Calculated properties

Within r2SCAN meta-GGA, AgGaSTe in I212121, No. 24 is found to have an average volume per atom of 25.7 Å³ per atom. Within SevenNet-l3i5 (machine-learned potential), AlBPSb in P3m1, No. 156 is found to have an average volume per atom of 19.6 Å³ per atom. Within r2SCAN meta-GGA, PdGa2 in Fm-3m, No. 225 is found to have an average volume per atom of 17.3 Å³ per atom. GaAl2As2Sb in I-4m2, No. 119 was studied in PET-OMat-S (machine-learned potential), where its average volume per atom equals 25.8 Å³ per atom. Within DFT-LDA, AuIrS2 in R-3m, No. 166 is found to have an average volume per atom of 18.6 Å³ per atom. Experimentally, VO (Fm-3m) has a volume of 8.57 Å³/atom (diffraction). Within r2SCAN meta-GGA, VO in P4/nmm, No. 129 is found to have an average volume per atom of 8.8 Å³ per atom. BaZrP2O8 in P-3m1, No. 164 was studied in HSE12, where its average volume per atom equals 15.1 Å³ per atom. When KNbO3 (Amm2) is measured, the volume is 12.94 Å³/atom (diffraction). orthorhombic KNbO3 was studied in r2SCAN meta-GGA, where its average volume per atom equals 13.0 Å³ per atom.